First-principles data

B3LYP gives YIn$_{7}$Ga$_{24}$O$_{48}$ (space group Cm) a mean atomic volume of 12.3 Å³ per atom.
r2SCAN+rVV10 gives HfGeTe4 (space group Cmc21) a mean atomic volume of 29.7 Å³ per atom. In the lab, it shows a volume of 29.03 Å³/atom (290 K, diffraction).
DFT (PBEsol) gives CoAuSn$_{2}$ (space group P-3m1) a mean atomic volume of 18.9 Å³ per atom.
r2SCAN+rVV10 gives α-Ge$_{3}$N$_{4}$ a mean atomic volume of 12.3 Å³ per atom.
r2SCAN meta-GGA gives TiTaN (space group Pmn2$_{1}$) a mean atomic volume of 12.7 Å³ per atom.
r2SCAN meta-GGA gives CoSn-type PtTl a mean atomic volume of 21.9 Å³ per atom.
DFT (PBEsol) predicts that La$_{3}$Co$_{4}$Si$_{4}$ (space group I-43m) has a mean atomic volume of 17.0 Å³ per atom.
HSE06 hybrid DFT gives ZnNiGeO$_{4}$ (space group Pnma) a mean atomic volume of 10.9 Å³ per atom.
r2SCAN meta-GGA predicts that B2 RhZn has a mean atomic volume of 13.3 Å³ per atom.
HSE06 hybrid DFT predicts that Na4HgO3 (space group C2/c) has a mean atomic volume of 16.1 Å³ per atom.
HSE06 hybrid DFT gives AgFe$_{8}$Ga$_{7}$Te$_{8}$O$_{48}$ (space group P312) a mean atomic volume of 10.6 Å³ per atom.
r2SCAN meta-GGA gives ScNi$_{6}$Zn$_{6}$ (space group Immm) a mean atomic volume of 12.8 Å³ per atom.
r2SCAN meta-GGA gives Be26PdSe27 (space group F-43m) a mean atomic volume of 17.5 Å³ per atom.
r2SCAN+rVV10 predicts that CaGa2P2 (space group P63/mmc) has a mean atomic volume of 20.7 Å³ per atom.
r2SCAN+rVV10 gives CuGeAsSe (space group Pca2$_{1}$) a mean atomic volume of 21.4 Å³ per atom.
r2SCAN+rVV10 gives Sc$_{3}$GeSe$_{2}$ (space group Immm) a mean atomic volume of 20.4 Å³ per atom.
r2SCAN meta-GGA predicts that Ti6VGa5 (space group P2/m) has a mean atomic volume of 15.6 Å³ per atom.
r2SCAN+rVV10 gives Hg$_{2}$CdTeS$_{2}$ (space group Cmc2$_{1}$) a mean atomic volume of 28.2 Å³ per atom.
r2SCAN meta-GGA predicts that Cu$_{2}$CdSiSeS$_{3}$ (space group Pmn2$_{1}$) has a mean atomic volume of 19.8 Å³ per atom.
r2SCAN meta-GGA predicts that half-Heusler ThRhSb has a mean atomic volume of 25.1 Å³ per atom.
r2SCAN meta-GGA gives Pb$_{3}$Zr$_{2}$TiO$_{9}$ (space group P3m1) a mean atomic volume of 13.9 Å³ per atom.
r2SCAN meta-GGA predicts that Hf8C2N3 (space group C2/m) has a mean atomic volume of 14.6 Å³ per atom.
r2SCAN meta-GGA gives Nb$_{3}$Ga$_{2}$ (space group P4/mbm) (nonmagnetic calculation) a mean atomic volume of 16.7 Å³ per atom. In experiments on Nb3Ga2 (P4/mbm), the volume is 16.77 Å³/atom (diffraction).
r2SCAN meta-GGA predicts that Lu$_{11}$Y$_{12}$HfO$_{26}$(O$_{2}$)$_{11}$ (space group P1) has a mean atomic volume of 12.5 Å³ per atom.
r2SCAN meta-GGA gives NaNb$_{8}$O$_{14}$ (space group Pbam) a mean atomic volume of 12.2 Å³ per atom.
r2SCAN meta-GGA predicts that Hf$_{6}$CoAl$_{2}$ (space group P-62m) has a mean atomic volume of 19.4 Å³ per atom.
r2SCAN+rVV10 gives ZnAl$_{2}$Se$_{2}$S$_{2}$ (space group C2) a mean atomic volume of 22.1 Å³ per atom.
r2SCAN+rVV10 predicts that Mg2Ni6B (space group Fm-3m) has a mean atomic volume of 11.1 Å³ per atom.
r2SCAN meta-GGA predicts that Na$_{3}$Sr$_{2}$TaO$_{6}$ (space group Fddd) has a mean atomic volume of 14.2 Å³ per atom.
r2SCAN meta-GGA predicts that Hf$_{3}$InN (space group Pm-3m) has a mean atomic volume of 17.6 Å³ per atom.
DFT-LDA gives Ti6Ni16Ge7 (space group Fm-3m) a mean atomic volume of 11.9 Å³ per atom.
r2SCAN meta-GGA gives BeAl$_{2}$SiP$_{4}$ (space group I-42m) a mean atomic volume of 18.6 Å³ per atom.